formula & symmetry & system & method & remark & result & measured \\
\hline
ScSnInC$_2$ & P$\bar{4}$m2 & - & DFT-PBE & doubtful & lattice parameter c 6.139 Å & - \\
KLiTaNbO$_6$ & R3 & - & SevenNet-l3i5+D3(BJ) (machine-learned potential) & - & average volume per atom 13.0 Å³/atom & - \\
W$_2$Mo$_2$Se$_7$Te & P3m1 & +3% biaxial strain in the (0001) plane, other dimensions held & HSE06@PBE & - & computed bandgap energy 1.01 eV & - \\
Pb$_2$ZrTiO$_6$ & P4mm & -3.6% biaxial strain in the (110) plane & HSEsol & - & computed bandgap energy 3.32 eV & - \\
matlockite (PbFCl) & - & -1.5% uniaxial strain along [001] & HSE06@PBE & - & computed minimum vertical band gap 4.531 eV & unstrained PbFCl (P4/nmm): band gap 5.2 eV (single crystal, reflection spectroscopy) \\
CdZnO$_2$ & P3m1 & at 5 GPa & PET-OMat-S+D3(BJ) (machine-learned potential) & - & softest optical mode frequency at q = 0 (negative if unstable) 56.29 cm^-1 & - \\
CuAlAsBr & I2$_1$2$_1$2$_1$ & - & PET-OMAD-S (machine-learned potential) & without LO-TO splitting & highest-frequency Γ mode without LO–TO splitting 415 cm^-1 & - \\
NaBiO2 & R-3m & - & DFT-PBE & - & a 3.543 Å; lattice parameter c 17.20 Å; calculated density 7.030 g/cm^3; mean nearest-neighbour distance 2.469 Å; minimum first-shell distance around Bi 2.439 Å; longest center-to-vertex distance in the Bi coordination polyhedron 2.439 Å & - \\
Mg$_2$AuCu$_3$ & R$\bar{3}$m & +1.5% biaxial strain in the (0001) plane, other dimensions held & DFT-PBE & - & mean nearest-neighbour distance 2.701 Å; minimum first-shell distance around Au 2.625 Å; longest center-to-vertex distance in the Au coordination polyhedron 2.985 Å & - \\
NiAs-type PtSb & P63/mmc & - & DFT-PBE & - & average volume per atom 21.8 Å³/atom & volume 20.10 Å³/atom (diffraction) \\
RuCoPtNi & Pmmm & - & DFT-PBE & not the ground state; doubtful: it includes the strain energy of another functional's geometry & formation energy per atom 0.12 eV atom⁻¹ & - \\
FeAlO3 & R32 & - & DFT-PBE & not the ground state & density of states within about 0.2 eV of the Fermi energy 0.566 states/eV per atom; near-E$_F$ spin polarization -5.08 %; highest spin moment of any atom 3.871 Bohr magnetons & - \\